Computed values

When CdI2 (space group R-3m) is calculated with optB88-vdW, the calculated minimum direct band gap is 2.297 eV. Experiment gives CdI2 (P63mc) a smallest direct gap of 3.8 eV (at an unstated temperature, by optical reflectivity, on a single crystal).
When hexagonal MgCdZnSe₃ (space group P6₃mc, hexagonal) (6 GPa) is calculated with DSH, the calculated minimum direct band gap is 2.857 eV.
We ran MN15-L on monoclinic Bi₂Si₂O₇ (space group C2/m, monoclinic) (+1% biaxial (001) strain at constant perpendicular cell length) and found that its calculated minimum direct band gap is 2.597 eV.
When trigonal Cd₃Hg₃S₂Se₄ (space group P3m1, trigonal) is calculated with DFT-HSE06, the calculated minimum direct band gap is 0.629 eV and the directionally averaged hole effective mass (harmonic mean) is 0.193 m₀.